L12 Pt3Sn [Pm-3m]; SCAN; formation energy -0.38 eV/atom [experimental value: formation enthalpy -200.8 kJ/mol, or -0.5204 eV/atom (298 K, direct calorimetry)]
cubic lithium magnesium nitride (LiMgN) [F-43m]; PET-OMAD-S (machine-learned potential); formation energy -0.72 eV/atom